Calculated properties

In the lab, La2Rh5B4 (Fmmm) shows a volume of 14.17 Å³/atom (diffraction).
Q: What does PBEsol give for La2Rh5B4 (space group Fmmm)?
A: The volume is 14 Å³/atom.

Task: estimate the r2SCAN result for a FePt2Ni8(100) slab (space group C2/m) (d_slab = 6.2 Å).
Answer: surface energy 2.3 J/m2

Q: What does r2SCAN give for a Ga3NAsSb(010) slab (space group Imm2) (d_slab = 7.8 Å)?
A: The mean distance to the nearest neighbour is 2.201 Å, the distance between the film's outermost nuclei is 6.575 Å and the shortest distance between two atoms is 1.899 Å.

Task: estimate the r2SCAN result for Sn substituting for Mg (next to 2 Ca and 10 Mg) in CaMg14Hf (space group P-6m2) (1 in 28).
Answer: lattice constant a 6.543 Å, lattice constant c 10.23 Å, mean distance from the doped site to its 12 nearest neighbours 3.227 Å and change in volume per atom -0.632 %

Task: estimate the PET-OMAD-S (machine-learned potential) result for Cd substituting for Al (site 3 of 3) in In2Al5Sb7 (space group I-4m2) (1 in 10).
Answer: substitution energy 0.6 eV

Q: What does LDA give for Ti3NbRu3Co (space group Amm2)?
A: The density of states within about 0.4 eV of the Fermi level is 0.796 states/eV per atom, the spin polarisation near the Fermi level is 5.51 % and the largest spin moment on one atom is 0.666 μB.

Q: What does r2SCAN give for the (100) surface of Co2Ni3Al2 (space group C2/m) (11.2 Å film)?
A: The density of states within about 0.2 eV of the Fermi level is 0.612 states/eV per atom, the spin polarisation near the Fermi level is -44.17 % and the largest spin moment on one atom is 1.928 μB.

Q: What does r2SCAN give for a Ba2TlPCl2(11-20) slab (space group P-6m2) (d_slab = 6.6 Å)?
A: The ionization energy is 2.7 eV.

Q: What does PBEsol give for SrCuSb (space group P63/mmc)?
A: The volume is 25 Å³/atom.

Q: What does HSE06 give for Ta substituting for W in WMo2Cr (space group P4mm) (1 in 8)?
A: The substitution energy is -0.5 eV.

Q: What does PBEsol give for MgPd5Ga2 (space group Fmmm)?
A: The volume is 15 Å³/atom.

Task: estimate the PET-OMat-S (machine-learned potential) result for a neutral Xe interstitial in Ti3TaC2 (space group R-3m) (24-atom cell, from the pure elements).
Answer: defect formation energy 7.7 eV